| Formula | Symmetry | Case | experiment | Method | Remark | Result |
|---|---|---|---|---|---|---|
| cubic perovskite CdCsF3 | Pm-3m, #221 | - | - | HSE06 | - | computed minimum direct energy gap 6.757 eV |
| AsH2INa2 | Pm, #6 | - | - | MACE-MPA-0 (machine-learned potential) | doubtful: it relaxed to a cell whose proportions differ from the given one's by over 8% | lowest Γ-point phonon frequency excluding acoustic modes (imaginary reported as negative) -1496 cm^-1 |
| NiPdSi2 | P21, #4 | - | - | r2SCAN | - | near-Fermi-level density of states (DOS, window half-width ≈ 0.2 eV) 0.269 states/eV per atom |
| MoS2 | - | ultrathin sheet, -2.4% in-plane biaxial strain | - | RPBE | - | ionization potential 5.72 eV |
| TaNbO5 | Pmc21 | -0.75% uniaxial strain along [010] | - | HSE06@PBE | - | computed minimum direct energy gap 4.553 eV |
| CaHf2O6Sr | P4/mmm, #123 | - | - | LDA | - | electron effective mass 0.46 m_e |
| MgPbSSe | R3m, #160 | - | - | PET-OMAD-S (machine-learned potential) | - | cell volume per atom 22.8 Å³ per atom |
| O6Sr2TiZr | I4/m, #87 | +3.6% [100]/[001] shear strain | - | PBEsol | - | mean nearest-neighbour (NN) spacing 2.091 Å; smallest first-neighbour distance of oxygen 1.954 Å; largest O–ligand distance in the first coordination shell 2.089 Å |
| BaSnO3 | I4/m | - | - | PBE | - | hole conductivity effective mass (directional harmonic mean) 4.894 m_e |
| rock-salt SrTe | Fm-3m, #225 | - | - | PBE | - | hole conductivity effective mass (directional harmonic mean) 0.353 m_e |
| Al2O6SnSr | R3, #146 | - | - | PBEsol | doubtful | hole conductivity effective mass (directional harmonic mean) 2.286 m_e |
| BaO6SrTi2 | Amm2, #38 | - | BaO6SrTi2 (alloy, Pm-3m): smallest direct gap 3.96 eV (film, optical transmittance) | HSE06 | - | computed minimum direct energy gap 3.814 eV |
| Na3O3Sb | I-43m, #217 | at 3 GPa | - | PBEsol | - | unit-cell parameter a 9.289 Å; D_calc 3.957 g/cc; mean nearest-neighbour (NN) spacing 2.122 Å; smallest first-neighbour distance of antimony 1.954 Å; largest Sb–ligand distance in the first coordination shell 1.954 Å; ΔV/V_0 -5.831 % |
| Ba2ZrRuO6 | I4/mmm | on the lattice of Sr2ZrRuO6 | - | PBE | - | mean nearest-neighbour (NN) spacing 2.163 Å; mean distance d_avg of the 12 nearest atoms from the Ba site 2.864 Å |
| In4PAs2Sb | Cm | - | - | GFN1-xTB (tight binding) | without LO-TO splitting | highest-frequency Γ mode without LO–TO splitting 331 cm^-1 |
| rhombohedral Cr2Se3 | R-3, #148 | (0001) in-plane biaxial strain of +2.4%, no out-of-plane cell relaxation | - | PBE | - | computed bandgap energy 0.00 eV |